First-principles data

r2SCAN+D4 gives triclinic C4H8N10O8 (P-1) (remark: doubtful) a hole mass (harmonic mean over directions) of 6.850 m_e.

rVV10 gives triclinic C7H5Cl2NO2 (P-1) a bulk modulus of 14 GPa.

PBEsol+DMFT gives orthorhombic Ca3CrN3 (Cmcm) (constrained to the Ca3TiN3 lattice) a largest lasting moment of a d shell in the paramagnet of 0.972 μB, a largest instantaneous moment of a d shell of 1.854 μB and a mass enhancement of the quasiparticles of 3.506.

MS2 predicts that cubic Zr3InN (Pm-3m) (remark: doubtful: it includes the strain energy of another functional's geometry) has an energy of formation of -0.96 eV/atom.

OFR2 gives trigonal PtAgCuAl5 (P3m1) a density of states within about 0.2 eV of the Fermi level of 0.253 states/eV per atom.

hybrid DFT (HSE06) gives rhombohedral CdMn3Se2Te2 (R3m) (at 0.5 GPa) (remark: not the ground state) a largest spin moment on one atom of 4.664 μB.

hybrid DFT (HSE06) predicts that monoclinic InAl3N3As (Cm) has a density of states within about 0.2 eV of the Fermi level of 0.116 states/eV per atom.

PET-OMat-S (machine-learned potential) predicts that monoclinic Fe3Pb4 (C2/m) has a bulk modulus of 57 GPa.

hybrid DFT (HSE06) predicts that monoclinic KCN (Cc) has a theoretical band gap of 6.98 eV.

DFT (LDA) predicts that trigonal Hf2TaS2Se4 (P3m1) (under uniaxial strain of +1.6% in the [0001] direction) has a theoretical band gap of 0.00 eV.

DFT-PBEsol gives hexagonal Ba2PtCuSb2 (P-6m2) (+3% equibiaxial strain in (0001)) a volume of 29.7 Å³/atom.

PBE0@PBE predicts that monoclinic ordered Ga0.625Al0.375As (Cm) (at 8 GPa) has a theoretical band gap of 2.44 eV.

DFT-PBEsol predicts that tetragonal Fe3Pd5 (P4/mmm) (under uniaxial strain of -0.8% in the [100] direction) has a net moment of 1.32 μB/atom.

rSCAN gives cubic LiNbRhTl (F-43m) a theoretical band gap of 0.92 eV.

DFT-PBEsol gives trigonal Hf2W7 (P-3m1) an energy of formation of 0.00 eV/atom.

hybrid DFT (HSE06) gives orthorhombic Li3AgI4 (Pmm2) a theoretical band gap of 4.11 eV.

TASK gives orthorhombic MgBeZn3Se5 (Imm2) a hole mass (harmonic mean over directions) of 0.454 m_e.

DFT (r2SCAN) predicts that monoclinic In2AlPAs2 (Pm) (under uniaxial strain of +1% in the [001] direction) has a theoretical smallest direct gap of 0.840 eV.

rVV10 predicts that NbMoS4 (R3m) (+3% shear strain between [11-20] and [1-100]) has a theoretical band gap of 0.00 eV.

DFT-PBEsol gives tetragonal BaAgCuSb2 (P4/nmm) a density of states within about 0.2 eV of the Fermi level of 0.365 states/eV per atom, a shear modulus (Hill average) of 28.75 GPa, a Young's modulus (Hill average) of 75.28 GPa, an elastic constant C11 of 95.46 GPa, an elastic constant C12 of 49.05 GPa and an elastic constant C13 of 51.60 GPa.

SevenNet-0 (machine-learned potential) gives orthorhombic K2AgCl (Cmcm) (remark: doubtful: it relaxed to a cell whose proportions differ from the given one's by over 8%) an energy of formation of -1.02 eV/atom.

DFT (r2SCAN) gives monoclinic CuAl2S3I (Cm) (under uniaxial strain of +1.5% in the [100] direction) an energy relative to the unstrained cell of 1.274 meV/atom and a uniaxial stress, positive in tension of 1.215 GPa.

DFT (r2SCAN) gives tetragonal Sc8Si (I4/mmm) a density of states within about 0.2 eV of the Fermi level of 1.629 states/eV per atom, a shear modulus (Hill average) of 28.38 GPa, a Young's modulus (Hill average) of 73.80 GPa, an elastic constant C11 of 98.76 GPa, an elastic constant C12 of 28.71 GPa and an elastic constant C13 of 55.43 GPa.

WC predicts that rhombohedral PbS (R3m) has a volume of 31.1 Å³/atom. In the lab, PbS (Fm-3m) shows a volume of 25.91 Å³/atom (150 K, diffraction).